Computed values

β-Sn (space group I41/amd), uniaxial strain ε = +0.5% along [001] by LDA (remark: without LO-TO splitting) → highest phonon wavenumber at q = 0 (without LO–TO splitting) 130 cm⁻¹; vs experiment: unstrained Sn (beta-Sn, body-centred tetragonal, I41/amd): highest zone-centre phonon 125.1 cm⁻¹ (300 K, Raman scattering)
B6Sb5P (space group P31m) by r2SCAN (remark: without LO-TO splitting) → highest phonon wavenumber at q = 0 (without LO–TO splitting) 688 cm⁻¹
PdCuZnAl (space group P4mm) by PET-OMat-S (machine-learned potential) (remark: without LO-TO splitting) → highest phonon wavenumber at q = 0 (without LO–TO splitting) 284 cm⁻¹
GaAs, shear strain of +6.75% between the [001] and [110] directions by PET-OMAD-S (machine-learned potential) (remark: without LO-TO splitting) → highest phonon wavenumber at q = 0 (without LO–TO splitting) 264 cm⁻¹; vs experiment: unstrained GaAs (F-43m): highest zone-centre phonon 268.2 cm⁻¹ (far-infrared ellipsometry)
NbRh2Zn (space group P4/mmm) by PBEsol (remark: without LO-TO splitting) → highest phonon wavenumber at q = 0 (without LO–TO splitting) 220 cm⁻¹
ZrGeO4 (space group Cmmm) by rigid-ion Morse (force field) (remark: without LO-TO splitting) → highest phonon wavenumber at q = 0 (without LO–TO splitting) 956 cm⁻¹; vs experiment: ZrGeO4 (I41/a): highest zone-centre phonon 802 cm⁻¹ (powder, Raman spectroscopy)
InGa3N4 (space group R3m) by PBEsol (remark: without LO-TO splitting) → highest phonon wavenumber at q = 0 (without LO–TO splitting) 709 cm⁻¹
In3Ga2AlSb6 (space group P3m1) by PBEsol (remark: without LO-TO splitting) → highest phonon wavenumber at q = 0 (without LO–TO splitting) 305 cm⁻¹
HfTi3S3Se5 (space group P3m1) by r2SCAN+D3(BJ) (remark: without LO-TO splitting) → highest phonon wavenumber at q = 0 (without LO–TO splitting) 349 cm⁻¹
InGaAl2P2Sb2 (space group P2), biaxial ε∥ = +1.2%, (001) plane by PBEsol (remark: without LO-TO splitting) → highest phonon wavenumber at q = 0 (without LO–TO splitting) 370 cm⁻¹
Sn3TeS3Se2 (space group P3m1) by rVV10 (remark: without LO-TO splitting) → highest phonon wavenumber at q = 0 (without LO–TO splitting) 286 cm⁻¹
ScBrI2 (space group C2/m) by LDA (remark: without LO-TO splitting) → highest phonon wavenumber at q = 0 (without LO–TO splitting) 275 cm⁻¹
TiMoCu (space group P4/nmm) by PET-OMat-S (machine-learned potential) (remark: without LO-TO splitting) → highest phonon wavenumber at q = 0 (without LO–TO splitting) 283 cm⁻¹
CaCu2Sn2 (space group C2/m), -1.5% uniaxial strain along [001], other dimensions held by PBEsol (remark: without LO-TO splitting) → highest phonon wavenumber at q = 0 (without LO–TO splitting) 231 cm⁻¹
Nb2Ru (space group I4/mcm) by r2SCAN (remark: without LO-TO splitting) → highest phonon wavenumber at q = 0 (without LO–TO splitting) 266 cm⁻¹
Al2In2PAsSb2 (space group Cm) by MACE-MPA-0 (machine-learned potential) (remark: without LO-TO splitting) → highest phonon wavenumber at q = 0 (without LO–TO splitting) 335 cm⁻¹
Mg2LuAg (space group F-43m) by PBEsol (remark: without LO-TO splitting) → highest phonon wavenumber at q = 0 (without LO–TO splitting) 255 cm⁻¹
MgHg5Se4Te2 (space group P3m1), biaxial ε∥ = -2%, (0001) plane by r2SCAN (remark: without LO-TO splitting) → highest phonon wavenumber at q = 0 (without LO–TO splitting) 259 cm⁻¹
Ga5P2As3 (space group I-4m2) by MACE-MPA-0 (machine-learned potential) (remark: without LO-TO splitting) → highest phonon wavenumber at q = 0 (without LO–TO splitting) 342 cm⁻¹
BaBeSi (space group Pnma) by LDA (remark: without LO-TO splitting) → highest phonon wavenumber at q = 0 (without LO–TO splitting) 549 cm⁻¹
CaMg2H6 (space group P4/mmm) by PBEsol (remark: without LO-TO splitting) → highest phonon wavenumber at q = 0 (without LO–TO splitting) 1728 cm⁻¹
A15 V3Si, uniaxial strain ε = +1.6% along [111] by r2SCAN (remark: without LO-TO splitting) → highest phonon wavenumber at q = 0 (without LO–TO splitting) 360 cm⁻¹
Na4BaP2 (space group R-3m) by PET-MAD-S 1.6 (machine-learned potential) (remark: without LO-TO splitting) → highest phonon wavenumber at q = 0 (without LO–TO splitting) 254 cm⁻¹
CoSc3N (space group Pm-3m) by PET-OMat-S (machine-learned potential) (remark: without LO-TO splitting) → highest phonon wavenumber at q = 0 (without LO–TO splitting) 468 cm⁻¹